Formula  Symmetry  Case  Functional  Remark  Result  experiment
X2-Y2SiO5  #15  at the r2SCAN geometry  DFT-PBEsol  on the structure from r²SCAN, of the electrons alone, at long wavelengths  n 1.88; linear birefringence 0.0318  refractive index 1.8 (at 420 nm, at emission peak wavelength)
rhombohedral Bi2Te3  R-3m  on the r2SCAN+D4 structure  DFT (r2SCAN)  of the electrons alone, at long wavelengths  n 4.80; linear birefringence 1.08  refractive index 9.2 (single crystal, at 11000 nm, 118 K, infrared)
spinel Ga2ZnO4  #227  at the r2SCAN geometry  r2SCAN with independent particles and HSE06's gap, at long wavelengths  -  n 1.88; linear birefringence 0.000  refractive index 1.936 (spinel, single crystal, at 800 nm, ellipsometry)
CdCl2-type FeCl2  -  -  HSE06+D3  D3 may have made this false; of the electrons alone, at long wavelengths  n 1.85; linear birefringence 0.183  refractive index 1.567 (lawrencite, at 589 nm, hexagonal crystal)
orthorhombic TaBiO4  -  -  PBE+D3  of the electrons alone, at long wavelengths  n 2.42; linear birefringence 0.0925  -
double perovskite NbAlCa2O6  -  -  r2SCAN0  of the electrons alone, at long wavelengths  n 1.95; linear birefringence 0.0115  -
Ti5Sr2Ba3O15  #12  -  PBE0  of the electrons alone, at long wavelengths  n 2.30; linear birefringence 0.00338  Ba0.6Sr0.4TiO3 (alloy, Pm-3m): refractive index 2.25 (film, at 800 nm, Mn-doped)
InI  #63  -  DFT (LDA)  of the electrons alone, at long wavelengths  n 3.50; linear birefringence 0.421  -
B2 CsBr  -  -  PBE0  of the electrons alone, at long wavelengths  n 1.67; linear birefringence 0.000  refractive index 1.663 (cubic, single crystal, at 10000 nm, 298 K)
spinel Cr2CdO4  -  at the r2SCAN geometry  hybrid DFT (HSE06)  on the structure from r²SCAN, of the electrons alone, at long wavelengths  n 2.11; linear birefringence 0.000  -
yttrium iron garnet (Fe5Y3O12)  -  geometry optimized at the r²SCAN+rVV10 level  hybrid DFT (HSE06)  on the structure from r²SCAN+rVV10, of the electrons alone, at long wavelengths  n 2.15; linear birefringence 0.000  refractive index 2.168 (single crystal, at 3000 nm, minimum deviation)
gamma-CuCl  -  geometry optimized at the r²SCAN+rVV10 level  DFT (r2SCAN)  of the electrons alone, at long wavelengths  n 2.13; linear birefringence 0.000  refractive index 1.996 (single crystal, at 535 nm, 298 K)
ordered scheelite-type Mo2FeBi3O12  -  -  PBE0  of the electrons alone, at long wavelengths  n 2.21; linear birefringence 0.0965  -
orthorhombic GeSe  -  -  BLYP  it relaxed far from the starting structure; of the electrons alone, at long wavelengths  n 2.08; linear birefringence 1.04  refractive index 4.25 (at 589 nm)
ZB InP  -  -  hybrid DFT (HSE06)  of the electrons alone, at long wavelengths  n 3.02; linear birefringence 0.000  refractive index 3.1
Bi12GeO20  I23  -  BLYP  of the electrons alone, at long wavelengths  n 2.42; linear birefringence 0.000  refractive index 2.5476 (sillenite, single crystal, at 632.8 nm)
orthorhombic CuGeO3  -  at the r2SCAN+D4 geometry  hybrid DFT (HSE06)  on the structure from r²SCAN+D4, of the electrons alone, at long wavelengths  n 1.86; linear birefringence 0.152  -
double perovskite TaAlCa2O6  -  at the r2SCAN+D4 geometry  DFT (r2SCAN)  of the electrons alone, at long wavelengths  n 2.00; linear birefringence 0.0146  -
Mn2BiO5  #55  -  revPBE  of the electrons alone, at long wavelengths  n 3.03; linear birefringence 0.223  -
LiF  Fm-3m  on the r2SCAN structure  DFT-PBEsol  on the structure from r²SCAN, of the electrons alone, at long wavelengths  n 1.45; linear birefringence 0.000  refractive index 1.39 (visible spectrum)
wurtzite ZnS  -  -  revPBE  of the electrons alone, at long wavelengths  n 2.40; linear birefringence 0.0223  ZnS (wurtzite, P63mc): size of the birefringence 0.02; ZnS (β, F-43m): refractive index 2.36 (single crystal, at 600 nm)
beta-CdP2  #96  at the r2SCAN geometry  r2SCAN with independent particles and r2SCAN's gap  at long wavelengths  n 3.05; linear birefringence 0.0665  refractive index 3.281 (single crystal, at 632.8 nm, along c, 293 K)
zircon-type VYO4  -  at the r2SCAN geometry  r2SCAN with independent particles and r2SCAN's gap, at long wavelengths  -  n 2.13; linear birefringence 0.193  refractive index 1.98 (zircon type, at 589 nm, synthetic), size of the birefringence 0.2225 (single crystal, at 633 nm, 298 K)
GaLiO2  #33  -  r2SCAN0  of the electrons alone, at long wavelengths  n 1.70; linear birefringence 0.0262  refractive index 1.7351 (single crystal, at 580 nm, least principal value)
Na2W2O7  Cmce  -  HSE06+D3  D3 may have made this false; of the electrons alone, at long wavelengths  n 1.73; linear birefringence 0.164  -
rutile TiO2  P42/mnm  on the r2SCAN structure  hybrid DFT (HSE06)  on the structure from r²SCAN, of the electrons alone, at long wavelengths  n 2.46; linear birefringence 0.207  refractive index 2.903 (rutile, at 589 nm, higher of two principal indices), size of the birefringence 0.287 (rutile, at 589 nm)
antiferroelectric orthorhombic HfPbO3  -  -  r2SCAN0  of the electrons alone, at long wavelengths  n 2.23; linear birefringence 0.0335  -
danburite (CaSi2B2O8)  -  -  DFT (LDA)  of the electrons alone, at long wavelengths  n 1.70; linear birefringence 0.00335  refractive index 1.633 (danburite, at 589 nm), size of the birefringence 0.006 (danburite, single crystal, at 589 nm)
CoBr2  #164  -  PBEsol+U  of the electrons alone, at long wavelengths, on the crystal relaxed again in that, with a U of 3.32 eV on Co  n 2.12; linear birefringence 0.346  -
CsCl-type TlBr  Pm-3m  -  revPBE  of the electrons alone, at long wavelengths  n 2.26; linear birefringence 0.000  refractive index 2.35 (at 5000 nm)
perovskite ZnKF3  #221  -  DFT (r2SCAN)  of the electrons alone, at long wavelengths  n 1.50  refractive index 1.53 (at 589 nm)
ZnTe  #216  -  DFT (r2SCAN)  of the electrons alone, at long wavelengths  n 2.80; linear birefringence 0.000  refractive index 2.79 (at 1064 nm)